Calculations on HfS₂ (hafnium sulfide) (P3̄m1) (fixed PtS₂ cell) with LDA (remark: without LO-TO splitting) yield a top zone-centre optical mode of 437 cm^-1. Measurements on unstrained HfS2 (1T, P-3m1) find a highest zone-centre phonon of 337.4 cm⁻¹ (single crystal, 300 K, Raman scattering). Calculations on Cd₃S₂Te (P3̄m1) with PBEsol (remark: doubtful: it includes the strain energy of another functional's geometry) yield a ΔHf of -0.40 eV per atom. Calculations on CoLaScO₄ (cobalt lanthanum scandium oxide) (I4mm) with CHGNet 0.3.0 (machine-learned potential) yield a volume per atom of 12.5 Å^3/atom. With PET-OMat-S (machine-learned potential), we obtain for TaIrSi₂ (tantalum iridium silicide) (Pmn2₁) ((001) biaxial strain, ε = +3%) a strain energy Es of 24.34 meV per atom and a mean in-plane stress σ∥ (positive = tensile) of 8.417 GPa. Calculations on TaNb₂C₃ (tantalum niobium carbide) (Cm) with SevenNet-0 (machine-learned potential) (remark: without LO-TO splitting) yield a top zone-centre optical mode of 635 cm^-1. Calculations on CsWN₂F (P4/mmm) with r2SCAN yield a density of states within about 0.2 eV of the Fermi energy of 0.372 states/eV per atom. With PBE0@PBE, we obtain for Ga2AlPAs2 (P3m1) (+2.4% uniaxial strain along [0001], other dimensions held) a calculated minimum vertical band gap of 2.033 eV. Calculations on a freestanding sheet of ScSbTe₃ with HSE06 (remark: doubtful: the k-points may have missed a band edge, or a crossing of bands) yield a calculated band gap of 1.61 eV. With PBEsol, we obtain for TiTaRu₂ intermetallic (Fm3̄m) (remark: without LO-TO splitting) a top zone-centre optical mode of 221 cm^-1. With SevenNet-0 (machine-learned potential), we obtain for MgZrO₃ (magnesium zirconium oxide) (R3c) a volume per atom of 11.9 Å^3/atom. Calculations on cubic ZrO₂ (pressurized to 8 GPa) with LDA yield a frequency of the lowest Γ-point optical mode (negative values denote imaginary frequencies) of 299.1 cm^-1. With HSE06@PBE, we obtain for Mg₅Cd₃S₈ (magnesium cadmium sulfide) (P222) (uniaxial strain ε = +0.5% along [100]) a calculated band gap of 3.40 eV. Calculations on SnGeBi2Te5 (P1) (P1 order with 44% unlike pairs) with HSE06 (remark: doubtful) yield a calculated band gap of 0.35 eV. With MACE-MPA-0 (machine-learned potential), we obtain for LiZnN (lithium zinc nitride) (F4̄3m) a frequency of the lowest Γ-point optical mode (negative values denote imaginary frequencies) of 329.1 cm^-1. Calculations on NaTaO2S (P4/mmm) with PET-OMat-S (machine-learned potential) yield a frequency of the lowest Γ-point optical mode (negative values denote imaginary frequencies) of -144.6 cm^-1. With PBEsol, we obtain for TiTa2Co9 (P4/mmm) (at 10 GPa) a change in cell volume of -3.465 %. Calculations on MnCoP (manganese cobalt phosphide) (Pnma) ((001) biaxial strain, ε = -1.5%) with PBE yield a net spin moment of 0.98 μ_B/atom. Experiment gives unstrained MnCoP (Pnma) a saturation moment per atom of 1 μB (approximate). With PET-OMat-S (machine-learned potential), we obtain for Nb₂CrSi₆ (niobium chromium silicide) (C222) a frequency of the lowest Γ-point optical mode (negative values denote imaginary frequencies) of 154.7 cm^-1. With SevenNet-0 (machine-learned potential), we obtain for Mg₂CuCd intermetallic (Fm3̄m) a Hill-averaged shear modulus GH of 10.45 GPa, a VRH Young's modulus of 29.67 GPa, a single-crystal elastic constant C11 of 64.38 GPa, a single-crystal elastic constant C12 of 60.11 GPa, a single-crystal elastic constant C44 of 25.51 GPa and a ν_VRH of 0.420. Calculations on BiTaSe4 (C2/c) with PBE yield an orientationally averaged effective hole mass (harmonic average) of 0.381 m0 and a ΔE relative to Cmmm of -130.1 meV per atom. With HSE06@PBE, we obtain for GeSiC₂ (P3̄m1) a calculated band gap of 1.80 eV. Calculations on Ag2PdSn (P3m1) with LDA (remark: doubtful) yield a density of states within about 0.2 eV of the Fermi energy of 0.392 states/eV per atom. Calculations on Co (Fm3̄m) with PBEsol yield a density ρ of 9.451 g/cm3, a mean nearest-neighbour distance of 2.447 Å, an a of 3.460 Å and an average nearest-neighbor distance at the 12-coordinate Co site of 2.447 Å. When Co (Fm-3m) is measured, the density is 8.8 g/cm³ (fcc, 298 K) and a = 3.554 Å (fcc, X-ray diffraction). With r2SCAN, we obtain for a freestanding sheet of CuSnO₂ (copper tin oxide) (strained +0.75% along both in-plane axes) (remark: doubtful) an E_vac − EF of 5.12 eV. Calculations on SnSi₂O₆ (C2) (+1.8% shear, axes [001] and [010]) with rigid-ion Morse (force field) yield a strain energy Es of 0.215 meV per atom and a shearing stress (τ) of 0.262 GPa. Calculations on Al3InP4 (P-43m) with PBEsol yield a calculated minimum vertical band gap of 1.637 eV. With HSE06, we obtain for 4H-SiC (P63mc) (started as P63mc (form 1)) a calculated band gap of 3.19 eV. As measured, it has a band gap of 3.26 eV (4H, 300 K). Calculations on ZrNi₄In intermetallic (F4̄3m) with PBEsol yield a volume per atom of 13.3 Å^3/atom. With WC, we obtain for Ta₄WC₅ (tantalum tungsten carbide) (R3̄m) ((0001) biaxial strain, ε = +1.5%) a density of states within about 0.2 eV of the Fermi energy of 0.360 states/eV per atom. Calculations on MgAl₂O₄ (magnesium aluminum oxide) (R3m) ((0001) biaxial strain, ε = -1%) with PBE yield a strain perpendicular to the (0001) plane of 0.492 %. Calculations on HfSi₄CGe₄ (R3m) (pressurized to 2.5 GPa) with r2SCAN yield a change in cell volume of -2.861 %. Calculations on CuNi₇ intermetallic (Fm3̄m) with PBEsol yield a density of states within about 0.2 eV of the Fermi energy of 1.389 states/eV per atom, a DOS spin polarization near EF of -73.24 % and a largest local magnetic moment (spin contribution) of 0.590 μB.